Calculated properties

Sb2Se3, sheet, two layers, parallel, Se over Sb / optB88-vdW / binding energy per unit area between the two layers: 0.339 J/m²
SnPbCSi [Pmm2], 1 + 1 superlattice / DFT (PBEsol) / V/N: 22.4 Å³ per atom
Hf2ZrCBN [Pm, no. 6], periodic 1/1 multilayer / DFT (PBEsol) / crystallographic density Dx: 10.72 g cm⁻³ / average nearest-neighbor distance: 2.299 Å / lattice constant a: 5.698 Å / length of lattice vector b: 3.277 Å / lattice parameter c: 8.046 Å / lattice parameter β (conventional cell): 90.06 degrees
InGaSe2, freestanding sheet / PBE+D3(BJ)+SOC (remark: doubtful: it includes the strain energy of another functional's geometry) / heat of formation: -0.43 eV atom⁻¹
NaAgCl2 [P4/nmm, no. 129], periodic 4/4 multilayer / DFT (PBE) / mh* (harmonic average over directions): 0.801 m₀
Ag2GaAlS4 [I-4, no. 82] / PET-OMAD-S (machine-learned potential) / incompressibility: 70 GPa
InGaS2, sheet / PBE+D3(BJ) / heat of formation: -0.56 eV atom⁻¹
ZrSSe, sheet, two layers, turned 180°, S over Se / optB88-vdW (remark: doubtful) / electron affinity: 5.68 eV
germanium / DFT (PBEsol) / V/N: 22.8 Å³ per atom [measured: volume 22.63 Å³/atom (298 K, diffraction)]
WSTe, freestanding sheet, bilayer, 180° twist, S above a hollow site / hybrid DFT (HSE06) / computed Eg (direct): 0.821 eV
hafnium(IV) selenide, freestanding sheet, 180°-twisted bilayer, Se-on-Se stacking / PBE+D3(BJ) / binding energy per unit area between the two layers: 0.274 J/m²
NaLiSb2Se4 [Pmm2, no. 25], periodic 1/1 multilayer / DFT (r2SCAN) (remark: doubtful: differences from other cells or methods may come from unequal k-meshes, smearings or other settings) / computed bandgap energy: 0.26 eV
MoSSe, freestanding sheet, bilayer, 0° twist, S at the hollow site / rev-vdW-DF2 (remark: doubtful) / electron affinity: 3.88 eV
In4N2SbAs [Pmm2, no. 25], periodic 2/2 multilayer / optB88-vdW / computed bandgap energy: 0.00 eV
Sn2Ge2SSeTe2 [Pm, no. 6], periodic 4/4 multilayer / DFT-LDA / heat of formation: -0.20 eV atom⁻¹
InScN2 [P3m1, no. 156] / PBE0 / computed bandgap energy: 3.21 eV